Computed values

At the HSEsol level, the (001) CrHf2N3 surface (space group Immm) (18.4 Å slab) shows a magnetic moment of 0.5 μB per atom.

At the r2SCAN meta-GGA level, IrRu3 (space group P6_3/mmc) shows a formation energy of -0.1 eV per atom.

According to HSE06 hybrid DFT, Ni5Sn3 (space group Cmmm) has a density of states within about 0.4 eV of the Fermi level of 0.338 states/eV per atom.

According to HISS, a neutral W interstitial in Ta2NbWC2 (space group P3m1) (24-atom cell) has a density of states within about 0.4 eV of the Fermi level of 0.318 states/eV per atom.

At the r2SCAN meta-GGA level, a 2D sheet of HfS8Ti2Zr shows a lattice constant a of 3.559 Å, a lattice constant b of 12.31 Å and a height between the outermost atoms of 2.875 Å.

According to r2SCAN meta-GGA, neutral aluminum on the antimony site (site 5 of 7) in Al2Ga3In2Sb7 (space group Imm2) (supercell size: 28 atoms) has a calculated gap between filled and empty levels of 0.000 eV.

At the DFT (PBEsol) level, a neutral platinum vacancy (next to 6 In, 4 Pd and 2 Pt) in InPdPt (space group C2/m) (36 atoms per supercell, pure elements as reference) shows a formation energy of 1.3 eV.

At the r2SCAN meta-GGA level, Al2Y8Zn (space group C2/m) shows a shortest distance between two atoms of 2.945 Å.

At the r2SCAN+rVV10 level, Se4SnZr (space group C2/m) (remark: doubtful: it includes the strain energy of another functional's geometry) shows a formation energy of -1.0 eV per atom.

At the r2SCAN meta-GGA level, Ba3LaO4 (space group I4/mmm) shows a calculated band gap of 0.0 eV.

At the r2SCAN+rVV10 level, the (110) Fe4Pt surface (space group I4/m) (13.8 Å slab) shows a work function of 3.8 eV.

At the PET-MAD-S 1.6 (machine-learned potential) level, F3KLi2 (space group I4/mmm) shows a volume of 11 Å³ per atom.

According to DFT (PBEsol), a neutral aluminum vacancy (site 1 of 3) in Al3Ga4N8Sc (space group Cm) (supercell size: 32 atoms) (remark: doubtful: the cell, or its vacuum, may be too small for this result) has a net spin moment of the cell of 1 μB and a largest spin moment on one atom of 0.265 μB.

According to DFT-LDA, Mg2ScPd (space group F-43m) has a density of states within about 0.2 eV of the Fermi level of 0.869 states/eV per atom and a mean Fermi velocity of 3.602 10⁵ m/s.

According to r2SCAN+rVV10, BaCoO6Os (space group P312) has a calculated widest gap near the Fermi level of 0.579 eV and a calculated gap between filled and empty levels of 0.579 eV.

According to r2SCAN meta-GGA, a neutral Si vacancy (site 2 of 4) in Si2CGe (space group Pmc21) (32-atom cell) (remark: doubtful: the result may have an error that comes from the set-up or the analysis) has a mean outward shift of the defect site's first shell of neighbours of 0.260 Å.

According to r2SCAN+rVV10, the (10-10) InNi2Y surface (space group P6_3/mmc) (11.3 Å slab) has a density of states within about 0.2 eV of the Fermi level of 0.675 states/eV per atom.

At the HISS level, CoNi2 (space group Immm) shows a magnetic moment of 1.1 μB per atom.

According to r2SCAN meta-GGA, P substituting for S (site 1 of 3) in a sheet of In2Ga2S3Te3 (1 in 6) has a lattice constant a of 3.855 Å, a lattice constant b of 6.767 Å, a height between the outermost atoms of 8.151 Å, a mean distance from the doped site to its 3 nearest neighbours of 2.342 Å and a change in area per atom of -0.653 %.

According to DD-r2SCANH, a zirconium atom occupying a zinc lattice site in pyrite-type zinc dioxide (substitution level 1/16) (remark: doubtful: the result may owe much to the strain of another method's geometry) has a calculated widest gap near the Fermi level of 2.014 eV and a calculated gap between filled and empty levels of 1.483 eV. As measured, ZnO2 (Pa-3) has a band gap of 4.6 eV (nanostructure, optical absorption).

At the rMS-RPBEl level, the (100) Cr8V surface (space group I4/mmm) (8.5 Å slab) shows a calculated band gap of 0.0 eV.

According to DFT (PBEsol), Mg2Pd3As2 (space group C2/m) has a formation energy of -0.6 eV per atom.

According to HSE06 hybrid DFT, a neutral Y-on-Bi antisite in Y4BiAs2Se (space group P2/m) (32-atom cell) has a density of states within about 0.4 eV of the Fermi level of 0.424 states/eV per atom.

At the PET-MAD-S 1.6 (machine-learned potential) level, Cd5S3Se5Zn3 (space group P3m1) shows a bulk modulus of 55 GPa.

At the HSE06 hybrid DFT level, a neutral phosphorus vacancy (site 1 of 6) in As2Ga3In5P6 (space group Pm) (supercell size: 32 atoms) shows a calculated gap between filled and empty levels of 0.000 eV.

According to MACE-MPA-0 (machine-learned potential), RbAuO (space group I4/mmm) has a shear modulus (Hill average) of 11.50 GPa, a Young's modulus (Hill average) of 30.42 GPa, an elastic constant C11 of 48.29 GPa, an elastic constant C12 of 22.11 GPa, an elastic constant C13 of 15.85 GPa and an elastic constant C33 of 53.38 GPa.

According to r2SCAN meta-GGA, the (11-20) HfIr2Sc2 surface (space group P-3m1) (8.9 Å slab) has a density of states within about 0.2 eV of the Fermi level of 0.807 states/eV per atom.

At the DFT (PBEsol) level, the (100) PbSe5Sr4 surface (space group I4/m) (9.8 Å slab) shows a surface energy of 0.5 J/m².

According to DFT-LDA, La4OSn2 (space group I4/mmm) (remark: doubtful: it includes the strain energy of another functional's geometry) has a formation energy of -1.4 eV per atom.

According to PET-OMat-S (machine-learned potential), a neutral Mg-on-Ta antisite in Mg4Ta3MnN8 (space group R-3m) (32-atom cell, from the pure elements) has a formation energy of 0.7 eV.

According to r2SCAN meta-GGA, As4MoNb (space group P2/m) has a volume of 18 Å³ per atom.

At the HISS level, Sr2Cu3InGe4 (space group P-4m2) shows a density of states within about 0.4 eV of the Fermi level of 0.247 states/eV per atom.